Simulation summary

EuGe2-type calcium disilicide was studied in PBEsol, where its computed band gap E_g equals 0.00 eV. As measured, CaSi2 (6-layer polytype, R-3m) has a band gap of 0 eV (metallic, no gap). MgCdTeS (Pm) was studied in GW (G0W0@r2SCAN), where its computed band gap E_g equals 2.25 eV. Within r2SCAN+rVV10, Pb4Sn2SeSTe4 (C2) is found to have a computed band gap E_g of 0.29 eV. rock-salt ZrN (Fm-3m) (+6.75% shear strain between [001] and [110]) was studied in HSE06, where its computed band gap E_g equals 0.00 eV. As measured, unstrained ZrN (NaCl type, Fm-3m) has a band gap of 0 eV (a metal, no gap).